DFT results

Task: estimate the r2SCAN meta-GGA result for tetragonal MgLaSiH in No. 129.
Answer: solar absorptivity of the opaque material 49 %, luminous transmittance of a 10 nm thick film 20 %, spectral width of the hyperbolic regime 0.00 eV and average imaginary part of the interband relative permittivity (800–2500 nm) 14

Task: estimate the r2SCAN+rVV10 result for orthorhombic La₃As₂O in No. 62.
Answer: intraband plasma frequency 1.98 eV, root mean square (RMS) electron velocity on the Fermi surface 2.65 ×10⁵ m/s, ρ0λ product 35.6 ×10⁻¹⁶ Ω m², ħω_p,min 1.05 eV, maximum plasma energy ħω_p 2.90 eV and ρλ product along the best axis 17.6 ×10⁻¹⁶ Ω m²

Q: What does r2SCAN meta-GGA give for monoclinic WTiAgO₆ in No. 15?
A: The hole effective mass at 16° from [101] is 0.67 m₀, the effective mass of holes in the b direction is 3.2 m₀ and the hole effective mass at 18° from [10−1] is 5.2 m₀.

Task: estimate the r2SCAN+U shifted to the HSE06 gap result for Co3OF5 in P-1.
Answer: refractive index n (λ → ∞) 1.82, electronic dielectric constant 3.30, index of refraction at 589 nm 1.95, Δn(λ → ∞) 0.485, Δn at 589 nm 0.745 and lowest photon energy with direct absorption coefficient α_dir ≥ 1 μm⁻¹ 2.65 eV

Task: estimate the r2SCAN meta-GGA result for trigonal ZnMn₈Zr₃ in No. 156.
Answer: magnetic moment per atom 0.00 μB/atom

Task: estimate the HSE06 hybrid DFT result for triclinic C₂₄H₂₄CuN₆O₈S₂ in No. 2.
Answer: size of the largest magnetic moment inside any copper atomic sphere 0.74 Bohr magnetons

Q: What does HSE06 hybrid DFT give for monoclinic C₁₀H₈CdCl₄N₂ in No. 14?
A: The theoretical minimum vertical gap between the valence and conduction bands is 4.89 eV and the theoretical band gap including spin-orbit coupling is 4.69 eV.

Q: What does r2SCAN+rVV10 shifted to the HSE06 gap give for orthorhombic ScSBr in No. 59?
A: The lowest photon energy with direct absorption coefficient α_dir ≥ 1 μm⁻¹ is 3.37 eV, the theoretical E_onset − Eg is 0.29 eV, the lowest photon energy with direct absorption coefficient α_dir ≥ 10 μm⁻¹ is 3.70 eV, the linear absorption coefficient (direct transitions, 589 nm) is 0.00 per μm and the ideal solar cell efficiency for a 0.5 μm thick absorber with direct absorption only is 1.8 %.

Q: What does r2SCAN shifted to the HSE06 gap give for chalcopyrite CdGeP2 in I-42d?
A: The refractive index n (λ → ∞) is 3.17, the electronic dielectric constant is 10.1, the index of refraction at 589 nm is 3.77, the Δn(λ → ∞) is 0.008, the Δn at 589 nm is 0.031 and the lowest photon energy with direct absorption coefficient α_dir ≥ 1 μm⁻¹ is 1.88 eV.
In the lab, it shows a refractive index of 3.15 (chalcopyrite, at 10600 nm), an electronic permittivity of 9.85 (chalcopyrite) and a size of the birefringence of 0.0551 (at 850 nm, optically positive, prism).

Q: What does r2SCAN meta-GGA give for hexagonal Al₃Ir₂NiHf₃ in No. 189?
A: The average Bader volume of Hf is 13.3 Å^3, the average Bader volume of Ni is 24.5 Å^3, the average Bader volume of Ir is 28.0 Å^3 and the average Bader volume of Al is 9.2 Å^3.

Q: What does r2SCAN meta-GGA give for Ni4Pt in I4/m?
A: The imaginary dielectric function ε2 (interband only) at 0.5 eV is 76, the imaginary dielectric function ε2 (interband only) at 0.75 eV is 43, the imaginary dielectric function ε2 (interband only) at 1 eV is 36, the imaginary dielectric function ε2 (interband only) at 1.25 eV is 38, the imaginary dielectric function ε2 (interband only) at 1.5 eV is 34 and the imaginary dielectric function ε2 (interband only) at 2 eV is 23.

Q: What does r2SCAN meta-GGA give for orthorhombic CuTiP in No. 62?
A: The minimum Cu–P interatomic distance is 2.34 Å and the minimum Ti–P interatomic distance is 2.52 Å.

Task: estimate the r2SCAN+U shifted to the HSE06 gap result for monoclinic MnTiP₂O₈ in No. 11.
Answer: index of refraction at 35° to the a-axis for a wavelength of 589 nm 1.88, index of refraction along b at a wavelength of 589 nm 1.91 and refractive index at 589 nm at 35° to the c axis 1.94

Q: What does r2SCAN meta-GGA give for monoclinic Pd₃Ti₂Sb in No. 12?
A: The net spin magnetic moment including spin–orbit interaction is 1.36 μB per formula unit.

Task: estimate the r2SCAN+rVV10 result for Rb3YNp2Se6 in C2/m.
Answer: valence band effective density of states Nv at room temperature 3e+19 per cm³, E(VB) − E(VB−1) in the spin channel of the valence-band maximum 0.08 eV and depth of the opposite-spin valence-band top below the VBM 1.59 eV

Task: estimate the r2SCAN meta-GGA result for orthorhombic Cu₂RuMg₈ in No. 71.
Answer: spectral width of the hyperbolic regime 0.00 eV and average imaginary part of the interband relative permittivity (800–2500 nm) 44

Task: estimate the HSE06 hybrid DFT result for tetragonal Pb₂Y₂La₂C in No. 139.
Answer: theoretical bandgap energy 0.00 eV

Task: estimate the r2SCAN meta-GGA result for CrB-type titanium monoboride.
Answer: bare Drude plasma energy 4.71 eV, minimum unscreened plasma energy over polarizations 3.38 eV, lowest plasmon energy 21.02 eV, solar absorptivity of the opaque material 49 %, luminous transmittance of a 10 nm thick film 31 % and spectral width of the hyperbolic regime 0.15 eV

Q: What does r2SCAN meta-GGA give for MgIn2(BO3)2 in P-1?
A: The B is 77.6 GPa.

Q: What does r2SCAN+rVV10 give for monoclinic PaRb₂I₄Cl₂ in No. 12?
A: The E(VB) − E(VB−1) in the spin channel of the valence-band maximum is 1.66 eV and the depth of the opposite-spin valence-band top below the VBM is 1.69 eV.

Task: estimate the r2SCAN+rVV10 result for monoclinic ZrAg₃Br₂Cl₆ in No. 12.
Answer: bare Drude plasma energy 1.29 eV, minimum unscreened plasma energy over polarizations 1.00 eV, lowest plasmon energy 0.94 eV, optical transparency window width ΔE above the plasmon 0.06 eV, solar absorptivity of the opaque material 86 % and luminous transmittance of a 10 nm thick film 91 %

Task: estimate the r2SCAN meta-GGA result for monoclinic AlCuAg₂O₄ in No. 10.
Answer: me* 1.10 m₀

Q: What does r2SCAN+rVV10 give for BaAgSe2 in P4/mmm?
A: The average Bader charge of Ag is 0.34 e, the average Bader charge of Ba is 1.47 e and the average Bader charge of Se is -0.90 e.

Q: What does r2SCAN meta-GGA give for orthorhombic RuCo₃Mn₄ in No. 47?
A: The CIELAB lightness L* is 76, the CIELAB red-green coordinate a* is -2, the yellowness (b*) is -7 and the C* value in CIELAB color space is 7.